Calculated properties

- GeSiO4 in Cc: MACE-MPA-0 (machine-learned potential) ΔHf -2.38 eV/atom
- Ba3La6CoNi2 in P-31m: hybrid DFT (HSE06) V/N 38.7 Å^3/atom
- Y2Zn2Cu in C2/m: DFT-PBEsol DOS within ~0.2 eV of EF 0.773 states/eV per atom, polycrystalline shear modulus in the Voigt-Reuss-Hill approximation 25.13 GPa, E_Hill 67.83 GPa, νH 0.349, speed of sound (longitudinal, polycrystalline) 4.182 km s⁻¹, aggregate shear-wave velocity VS 2.011 km s⁻¹
- Ca3Ga4Pb2 in C2/m: optB86b-vdW DOS within ~0.2 eV of EF 0.326 states/eV per atom
- NbTiMoS6 in P3m1, -2% biaxial strain in the (0001) plane: GFN1-xTB (tight binding) (remark: doubtful: it relaxed to a cell whose proportions differ from the given one's by over 8%) DOS within ~0.2 eV of EF 0.659 states/eV per atom, E(ε) − E(0) 6.973 meV atom⁻¹, half-trace of the in-plane stress tensor (compression negative) -3.723 GPa
- Pb7Si in P-4m2: DFT (r2SCAN) calculated bandgap energy 0.00 eV
- Kr in Im-3m: DD-r²SCANH calculated min. direct gap 12.09 eV, 50th-percentile optical transition energy 17.54 eV; vs experimental value: Kr (Fm-3m): band gap 11.6 eV (exciton series limit in absorption and reflection)
- C38H40Cl6N6O2S2 in P-1, at 1 GPa: DD-r²SCANH calculated min. direct gap 1.157 eV
- Pb4Sn4SeTe7 in R3m: DFT (r2SCAN) V/N 32.9 Å^3/atom
- Zr5Zn2C3 in R-3m: DFT (r2SCAN) ΔHf -0.72 eV/atom
- CoRu in P-3m1: DFT-PBEsol DOS within ~0.4 eV of EF 1.620 states/eV per atom, spin polarisation in the vicinity of the Fermi level -31.67 %
- Sc3CuPt in P2/m: vdW-DF3-opt2 V/N 19.7 Å^3/atom
- RuNi2Pt2Pd in P4/mmm, -1% biaxial strain in the (001) plane: DFT-PBEsol DOS within ~0.2 eV of EF 1.513 states/eV per atom, spin polarisation in the vicinity of the Fermi level -36.30 %, largest single-site spin moment (m_max) 0.552 μ_B, E(ε) − E(0) 2.823 meV atom⁻¹, half-trace of the in-plane stress tensor (compression negative) -3.579 GPa
- Ta2Se5 in Pmmn, (001) plane strained biaxially by -1%: HSE06+D3 lattice constant a 4.682 Å, b 14.98 Å, lattice parameter c 6.552 Å, crystallographic density Dx 5.467 g/cc, average nearest-neighbor distance 2.370 Å, distance from tantalum to the closest atom in its first coordination shell 2.246 Å
- hexagonal U3O8: hybrid DFT (HSE06) largest single-site spin moment (m_max) 0.586 μ_B
- Cs2AuSb in Cmcm: PBEsol+D3(BJ) (remark: doubtful) effective mass of electrons 0.58 m₀
- Ti6W5Rh in Immm: DFT (r2SCAN) DOS within ~0.4 eV of EF 1.172 states/eV per atom
- HfZr2S3Te3 in Cm, at a pressure of 1.5 GPa: r²SCAN+D3(BJ) lattice constant a 19.54 Å, b 3.749 Å, lattice parameter c 6.339 Å, crystallographic density Dx 6.028 g/cc, average nearest-neighbor distance 2.634 Å, distance from hafnium to the closest atom in its first coordination shell 2.474 Å
- Nb5CrMn4 in P4/mmm, -4.5% (001) biaxial strain, out-of-plane dimension fixed: PET-OMat-S (machine-learned potential) E(ε) − E(0) 102.8 meV atom⁻¹, half-trace of the in-plane stress tensor (compression negative) -27.91 GPa
- Li3AgI4 in Pc: MACE-MPA-0 (machine-learned potential) aggregate shear-wave velocity VS 1.076 km s⁻¹, Debye temperature from elastic constants 110.8 K
- In4AlN4Sb in R3m, +2% biaxial strain in the (0001) plane: DFT-PBEsol DOS within ~0.2 eV of EF 0.151 states/eV per atom, E(ε) − E(0) 8.563 meV atom⁻¹, half-trace of the in-plane stress tensor (compression negative) 4.104 GPa
- Y2MnS4 in Fd-3m, uniaxial strain ∥ [001]: +3%: rSCAN orientationally averaged effective hole mass (harmonic average) 0.513 m₀, largest single-site spin moment (m_max) 4.377 μ_B
- Au6In in R-3: TASK DOS within ~0.2 eV of EF 0.283 states/eV per atom
- Cd2Zn2SeTe3 in Amm2: PET-OMat-S+D3(BJ) (machine-learned potential) V/N 29.8 Å^3/atom
- NpS in Fm-3m: HSE12s (remark: doubtful: the cells may be in different spin or electronic states, so their differences needn't come from the stated change) net spin moment 1.80 μ_B/atom
- CrAl4 in I4/m: DFT (r2SCAN) (remark: doubtful: it relaxed to a cell whose proportions differ from the given one's by over 8%) V/N 14.9 Å^3/atom
- KMgBiI6 in P312, (0001) plane strained biaxially by +0.5%: r²SCAN+rVV10 effective mass of electrons 0.89 m₀
- Al2Hf2O7 in C2/m: hybrid DFT (HSE06) V/N 12.4 Å^3/atom
- C9H7Sb3 in P-1: DFT (LDA) DOS within ~0.4 eV of EF 0.118 states/eV per atom
- PbZnOTe in P63mc: DFT-PBEsol calculated bandgap energy 1.08 eV
- Ce2NOCl in P2_1/m: DFT-PBEsol net spin moment 0.40 μ_B/atom
- HfGeN2O in Cc, (001) plane strained biaxially by -1.5%: mBJ calculated bandgap energy 5.15 eV